Simulation summary

Hf-Au compound HfAu4 in I4/m, No. 87 / r2SCAN / atomic volume: 17.8 Å^3/atom
LiCd2GaS4 (lithium cadmium gallium sulfide) in I-42m, No. 121 / HSE06 / unit-cell parameter a: 5.753 Å / c-axis lattice parameter: 11.02 Å / mass per unit volume: 3.912 g/cc / mean nearest-neighbour (NN) spacing: 2.376 Å / maximum first-shell bond length around sulfur: 2.536 Å
Ba2Au4ZnGaIn2 in C222, -1% biaxial strain in the (001) plane / r2SCAN+SOC / mean density of states in a window of roughly ±0.2 eV centred on EF: 0.530 states/eV per atom / strain energy: 0.819 meV/atom / mean in-plane stress σ∥ (positive = tensile): -0.492 GPa
PbSi6C7 in I-4m2, No. 119 / PBEsol (remark: doubtful) / εs: 12.0
Ga6Se5S in P3m1, No. 156, P = 3 GPa / HISS / calculated bandgap energy: 1.88 eV
Ni-Ta compound NiTa7 in P4/mmm, No. 123, lattice parameters set to TiTa7 values / r2SCAN / mean density of states in a window of roughly ±0.2 eV centred on EF: 0.763 states/eV per atom
Sc-Cu-Ga compound ScCu4Ga in F-43m, No. 216 / MS2 / atomic volume: 13.3 Å^3/atom
Rh-Ni-Mg-In compound Rh2Ni2Mg3In in Fmmm, No. 69, (100)-plane biaxial strain: -1.5% / PET-MAD-S 1.6 (machine-learned potential) / strain energy: 3.447 meV/atom / mean in-plane stress σ∥ (positive = tensile): -2.496 GPa
Ti-Ir-Ga compound Ti3IrGa5 in P-62m, No. 189 / PET-OMat-S (machine-learned potential) / elastic stiffness c44: 78.42 GPa / isotropic Poisson ratio (VRH): 0.313 / longitudinal sound speed in the polycrystalline material: 4.900 km s⁻¹ / polycrystalline transverse sound velocity: 2.557 km s⁻¹ / elastic Debye temperature θD: 337.2 K
CuMn2InS4 (copper manganese indium sulfide) in I-42m, No. 121, lattice parameters set to CuMn2InSe4 values / r2SCAN / frequency of the lowest Γ-point optical mode (negative values denote imaginary frequencies): 51.42 cm-1
Pb3SnO6 (lead tin oxide) in R-3, No. 148 / LDA / formation energy from the elements: -1.45 eV per atom
Sr4NiPtCu2P4 in Imm2, +2% biaxial strain in the (001) plane, other dimensions held / MACE-MPA-0 (machine-learned potential) (remark: without LO-TO splitting) / highest Γ-point phonon frequency: 272 cm-1
Ti5VNiPd in Pmm2 / PET-OMat-S (machine-learned potential) (remark: without LO-TO splitting) / highest Γ-point phonon frequency: 306 cm-1
SF6 in Im-3m, No. 229, P = 8 GPa / LDA / frequency of the lowest Γ-point optical mode (negative values denote imaginary frequencies): -110.0 cm-1
ZnHg2S3 (zinc mercury sulfide) in Cc, No. 9 / r2SCAN / directional harmonic mean hole mass ⟨1/mh*⟩⁻¹: 0.203 m0
TiNbMo6 in Amm2 / SOGGA / mean density of states in a window of roughly ±0.2 eV centred on EF: 0.572 states/eV per atom
orthorhombic tridymite (SiO2) in C2221 / PBEsol / maximum first-shell bond length around oxygen: 1.620 Å
Y2Ni2Al in Immm / PBEsol / atomic volume: 18.2 Å^3/atom
PbRe2O6 (lead rhenium oxide) in P-31m, No. 162 / SevenNet-l3i5 (machine-learned potential) / atomic volume: 14.7 Å^3/atom
zinc-blende AlSb, (110)-plane biaxial strain: +2.4% / r2SCAN / atomic volume: 30.6 Å^3/atom; vs observed: unstrained AlSb (F-43m): volume 28.86 Å³/atom (diffraction)
Hg4SiGe3Te4 in P3m1 / r2SCAN+rVV10 (remark: doubtful: two programs disagree under rVV10) / c-axis lattice parameter: 5.432 Å
vacancy-ordered double perovskite Rb2SnCl6 in Fm-3m, +2% uniaxial strain along [001], other dimensions held / TASK / calculated bandgap energy: 3.81 eV; vs observed: unstrained Rb2SnCl6 (Fm-3m): optical gap 4.42 eV (powder, diffuse reflectance)
Co2Sn2Ge (cobalt tin germanide) in P-3m1, No. 164 / RPA@r2SCAN / formation energy from the elements: 0.03 eV per atom
Ga2TaAsO8 in Cmmm, No. 65, (010)-plane biaxial strain: -1.2% / PET-MAD-S 1.6+D3(BJ) (machine-learned potential) / strain energy: 5.886 meV/atom / mean in-plane stress σ∥ (positive = tensile): -7.964 GPa
Ga2CrN3 in C2/m / r2SCAN (remark: doubtful) / electron band mass: 0.37 m0
Hf3ZrPd2 in P4mm / PBEsol / atomic volume: 19.0 Å^3/atom
Mg2ZrTiO6 in C2/m / r2SCAN0 / calculated lowest direct bandgap: 4.939 eV
CaPdCu2 in R3m / HSE06 / formation energy from the elements: -0.32 eV per atom
LiTlTiF6 (lithium thallium titanium fluoride) in P312, No. 149 / PBEsol / atomic volume: 15.8 Å^3/atom
K4PtP2S8 in P-1, No. 2 / LDA (remark: doubtful: it includes the strain energy of another functional's geometry) / formation energy from the elements: -0.92 eV per atom
Ba4P2ClBr in P2/m, No. 10 / PBEsol (remark: doubtful) / εs: 16.5
HfPbGe2O8 in P2/m, No. 10 / PBEsol / calculated bandgap energy: 0.48 eV